Simulation summary

crystal; symmetry; case; method; remark; result; experiment
Zr4AgCu; I422; -; GGA-PBEsol; -; cell volume per atom 19.5 Å3/atom; -
CdPb6S7; I4/mmm, no. 139; -; PET-OMAD-S (machine-learned potential); -; cell volume per atom 25.0 Å3/atom; -
Al2InN3; Imm2, no. 44; (001)-plane biaxial strain: +2.4%; r²SCAN; -; "energy relative to the unstrained structure 9.652 meV/atom; average in-plane stress (tensile positive) 5.365 GPa"; -
CsRb2I3; P-3m1; -; r²SCAN; -; theoretical min. direct gap 4.437 eV; -
Ga2IrRuLu; I-4m2, no. 119; cell parameters taken from LaRuIrGa2; r2SCAN+SOC; -; electronic density of states near the Fermi level (within about 0.2 eV) 0.325 states/eV per atom; -
Al2In4AsPSb4; C2, no. 5; -; HSE; -; minimum optical phonon frequency ω_min at the Γ point (imaginary modes negative) 43.55 cm^-1; -
GaBiTeSe; Cm; -; LDA; -; formation enthalpy -0.24 eV per atom; -
TaAgAl2; P4/mmm; -; r²SCAN; doubtful; c-axis Drude plasma frequency 4.088 eV; -
Na2AsH; I4mm; -; MS2; -; harmonic mean of the directional hole effective masses 0.475 m₀; -
Pt2Zr2Se7Te; P3m1, no. 156; uniaxial ε_[1-100] = +1.5%, ε_⊥ = 0; r2SCAN+D3(BJ); -; "electronic density of states near the Fermi level (within about 0.4 eV) 0.194 states/eV per atom; energy relative to the unstrained structure 2.226 meV/atom; σ (uniaxial, tension positive) 1.967 GPa"; -
Sr3Al2As4; C2/c; -; r²SCAN; -; static ε_r 15.5; -
AlAuTi; F-43m, no. 216; -; GGA-PBEsol; without LO-TO splitting; highest optical phonon frequency at Γ 279 cm^-1; -
AuRhNb6; Pm-3, no. 200; -; LDA; -; "v_t (polycrystal) 2.861 km/s; elastic Debye temperature θ_D 374.1 K"; -
In2LiNaO4; I-4, no. 82; -; r2SCAN+D3(BJ); -; cell volume per atom 14.1 Å3/atom; -
PdCu2Ir2; C2/m, no. 12; -; AM05; -; electronic density of states near the Fermi level (within about 0.4 eV) 0.794 states/eV per atom; -
Ca2NBr; R3m, no. 160; -; r²SCAN; -; "cell length a 3.687 Å; cell parameter along the c axis 20.98 Å; ρ 3.511 g/cm^3; nearest-neighbor distance averaged over all atoms 2.612 Å"; -
Hf2MnRh; P4/mmm; +1.6% uniaxial strain along [110]; r²SCAN; -; cell volume per atom 16.4 Å3/atom; -
BaSb2O6; P4/mmm, no. 123; -; revTPSS; -; electronic density of states near the Fermi level (within about 0.2 eV) 0.220 states/eV per atom; -
Pb5SSe3Te; I4mm; -; r²SCAN; -; cell volume per atom 30.4 Å3/atom; -
SrAuCuSi2; I-4m2; -; WC; -; cell volume per atom 18.4 Å3/atom; -
HgAlSBr; P3m1; -; rVV10; without LO-TO splitting; highest optical phonon frequency at Γ 485 cm^-1; -
AlZnScO4; Imma, no. 74; -; LDA; -; theoretical band gap 3.34 eV; -
Pt2Si; I4/mmm; -2.4% biaxial strain in the (100) plane; MS1; -; theoretical band gap 0.00 eV; -
MgSe; R3m; -; r²SCAN; -; theoretical min. direct gap 3.345 eV; MgSe (zinc blende, F-43m): band gap = 4.05 eV (300 K)
GeSb2STe3; R3m, no. 160; -; r2SCAN+rVV10; doubtful: the gap is so narrow that the bands may be inverted; harmonic mean of the directional hole effective masses 0.113 m₀; -
Y2Sc6C; Fm-3m; on the lattice of Y2Sc6O; r²SCAN; doubtful; electron-phonon resistivity at 300 K 123.7 uOhm cm; -
MgRuY2; P4/mmm, no. 123; -; WC; -; theoretical band gap 0.00 eV; -
HgSr2I4; R-3m, no. 166; cell parameters taken from Ca2HgI4; LDA; -; minimum optical phonon frequency ω_min at the Γ point (imaginary modes negative) 27.93 cm^-1; -
SnThCs2S4; P2/m, no. 10; -; HSE; -; theoretical min. direct gap 2.290 eV; -
Rb2CdF4; I4/mmm; -; GGA-PBEsol; -; cell volume per atom 19.3 Å3/atom; -
LuTeH; P-6m2; -; WC; -; harmonic mean of the directional hole effective masses 0.154 m₀; -
3R-MoSSe; R3m, no. 160; at a pressure of 6 GPa; rev-vdW-DF2; without LO-TO splitting; highest optical phonon frequency at Γ 440 cm^-1; MoSSe (Janus 2H-type monolayer, P3m1): highest zone-centre phonon = 441 cm⁻¹ (monolayer, 298 K, Raman)